Calculations on BaY2NiO5 (space group Immm) with HSE06 yield a calculated least direct gap of 3.85 eV. Measurements on BaY2NiO5 (Immm) find a band gap of 2.3 eV (photoemission and inverse photoemission). Calculations on Li5Lu5Mg2O12 (space group F222) with r2SCANh yield a volume of 11 Å³/atom. With r2SCAN+U, we obtain for MnCr2WO8 (space group Imm2) a volume of 10 Å³/atom. With r2SCAN+rVV10, we obtain for BaCoON (space group P31) a formation energy of -1.2 eV/atom.